Computed values

## Hf4 In5 Mn2 [P2/m, No. 10]
r²SCAN results
net magnetic moment: 0.4 μB/atom

## PbHfO3 [Amm2], (100) surface
r²SCAN+rVV10 results
surface energy: 1.2 J/m2

## Ag15 Cd1 In15 Pb1 S16 Se16 [C2, No. 5], without spin polarization
HSEsol results
calculated band gap: 0.8 eV

## fresnoite-type Rb2V3O8
r²SCAN+U results
energy of a vacancy of O in a face: 3.85 eV

## N1 Ta1 Ti1 [P3m1, No. 156], neutral N vacancy defect
r²SCAN results
change of the net moment by a vacancy: 0.00 μB

## Ni3 Zn1 [I4/mmm, No. 139]
r²SCAN results
volume: 11 Å³/atom

## Ge2 Ta1 [P6_222, No. 180]
r²SCANh results
density: 11.35 g/cm³
energy above competing phases: 28 meV/atom
measured: density = 11.392 g/cm³ (CrSi2 type, X-ray density)

## Nd63Hf [Fm-3m]
r²SCAN results
volume: 35 Å³/atom

## beta-Ga2O3
r²SCAN+rVV10 results
net magnetic moment: 0.0 μB/atom

## Hf12 Mo1 O32 Sn3 [C2, No. 5]
r²SCAN results
volume: 12 Å³/atom

## clinopyroxene CaMnSi2O6
HSE results
calculated least direct gap: 4.86 eV
density: 3.52 g/cm³
energy above competing phases: 10 meV/atom
measured: density = 3.45 g/cm³ (johannsenite)

## Se1 Zn1
r²SCAN results
density: 5.27 g/cm³
cohesive energy: 2.85 eV/atom
measured: density = 5.266 g/cm³ (cubic, 300 K), cohesive energy = 124.5 kcal/mol

## Ga16Al16SbAs31 [Fmm2], (112) surface
r²SCAN results
surface energy: 0.8 J/m2

## C3 N6 Sc2 [R-3c, No. 167]
the study of doping limits (r²SCAN+rVV10, against HSE06's band edges) results
n-type doping limit below the conduction-band bottom: 0.69 eV
p-type doping limit above the valence-band top: 1.82 eV

## wurtzite LiCl
HSE results
calculated band gap: 7.4 eV
measured: LiCl (Fm-3m): band gap = 9.4 eV

## BaNb2O6 [Pmma], (100) surface
r²SCAN results
remark: about 1.2 eV more on a face of like energy; the crystal distorts in a learned potential
semilocal electron affinity: 3.31 eV
semilocal ionisation energy: 5.69 eV

## GdZn3 [Pnma], (001) surface
RPBE results
adsorption energy of OH by RPBE: -1.40 eV
adsorption energy of Cl by RPBE: -2.23 eV
adsorption energy of Cl less that of OH by RPBE: -0.831 eV

## Nb4SiC3 MAX phase, neutral Si vacancy defect, Si-rich conditions
r²SCAN results
formation energy: 0.5 eV

## Al1 Mn5 [Cmmm, No. 65], compare: mixture
RPBE against the same mixture relaxed again results
energy in RPBE above the mixture of its competing phases: 33 meV per atom

## Ge1 O8 Th3(001) surface [I-42m, No. 121]
r²SCAN results
surface energy: 1.3 J/m2

## B1 Mg2 Ni6 [Fm-3m, No. 225]
r²SCAN+rVV10 results
volume: 11 Å³/atom

## Cu3 Mn3 O8 [C2/m, No. 12]
r²SCAN results
remark: the magnetic order is undecided
largest atomic moment: 2.72 μB
magnetisation: 0.66 T
size of the spin polarisation at Fermi level: 100 %

## Co2 Ge3 Sm3(010) surface [Cmcm, No. 63]
r²SCAN results
work function: 2.7 eV

## Ge1 In2 Se4(100) surface [C2/m, No. 12]
r²SCAN+rVV10 results
ionization energy: 5.2 eV